Calculated properties

orthorhombic lanthanum tantalate by r2SCAN+rVV10 → mean atomic volume 13.5 Å3/atom; vs expt.: volume 13.61 Å³/atom (diffraction)
PbTi3N [Cmcm] by DFT (r2SCAN) → mean atomic volume 15.5 Å3/atom
ErNaP2S6 [P-1] by DFT (r2SCAN) → mean atomic volume 22.4 Å3/atom
ZnBa2TeO6 [C2/m] by DFT (r2SCAN) → mean atomic volume 14.1 Å3/atom
Sn2Ag3Ge3P6 [I-43m] by DFT (r2SCAN) → mean atomic volume 20.9 Å3/atom; vs expt.: volume 20.26 Å³/atom (diffraction)
Cu4Ti2Sc [I4/mmm] by DFT (r2SCAN) → mean atomic volume 14.4 Å3/atom
U3CeO8 [Cmmm] by hybrid DFT (HSE06) → mean atomic volume 13.5 Å3/atom
CdAlSbSe [R3m] by hybrid DFT (HSE06) → mean atomic volume 29.0 Å3/atom
TaSr3As3O [Pnma] by DFT (r2SCAN) → mean atomic volume 28.0 Å3/atom; vs expt.: volume 27.70 Å³/atom (293 K, diffraction)
BaHg2Tl2 [P42/mnm] by r2SCAN+rVV10 → mean atomic volume 29.4 Å3/atom; vs expt.: volume 29.02 Å³/atom (293 K, diffraction)
BaIn2Ge2 [P-3m1] by r2SCAN+rVV10 → mean atomic volume 28.1 Å3/atom
SnNiBr6 [P-31c] by r2SCAN+rVV10 → mean atomic volume 28.2 Å3/atom
Ni7SbAs2 [I4/mmm] by r2SCAN+rVV10 → mean atomic volume 12.8 Å3/atom
Al2Se5 [C2/m] by rev-vdW-DF2 → mean atomic volume 24.8 Å3/atom
Zn2Ru2SrB [P4/mmm] by DFT (r2SCAN) → mean atomic volume 16.7 Å3/atom
Al5Pd2Ba [Immm] by DFT (r2SCAN) → mean atomic volume 19.9 Å3/atom
Ta7LuO19 [P-6c2] by r2SCANh → mean atomic volume 12.2 Å3/atom
AlNaP2S6 [Fdd2] by r2SCAN+rVV10 → mean atomic volume 22.8 Å3/atom
SnZnPr [P6_3/mmc] by DFT (r2SCAN) → mean atomic volume 25.3 Å3/atom
Bi2SeS2 [R-3m] by r2SCAN+rVV10 → mean atomic volume 27.2 Å3/atom
PdNi2Zr2 [P4/mbm] by DFT (r2SCAN) → mean atomic volume 15.9 Å3/atom
CdPbAg2Te3S [Cm] by r2SCAN+rVV10 → mean atomic volume 31.5 Å3/atom
IrCo2 [Cmcm] by DFT (r2SCAN) → mean atomic volume 12.3 Å3/atom
YSnGe [Cmcm] by r2SCAN+rVV10 → mean atomic volume 23.5 Å3/atom
AgY3 [Pnma] by r2SCAN+rVV10 → mean atomic volume 28.7 Å3/atom
AlFeMn [P4/nmm] by DFT (r2SCAN) → mean atomic volume 13.4 Å3/atom
K2SnBi [P21/m] by DFT (r2SCAN) → mean atomic volume 37.8 Å3/atom
TiSi2O6 [P4_2/mnm] by DFT (r2SCAN) → mean atomic volume 8.6 Å3/atom
Sr2SiO3Cl2 [I4/m] by DFT (r2SCAN) → mean atomic volume 18.7 Å3/atom
AgNiY4 [F-43m] by DFT (r2SCAN) → mean atomic volume 25.0 Å3/atom
AgRuLa3 [Pnma] by r2SCAN+rVV10 → mean atomic volume 28.7 Å3/atom
Pt4Ho [Imma] by DFT (r2SCAN) → mean atomic volume 17.0 Å3/atom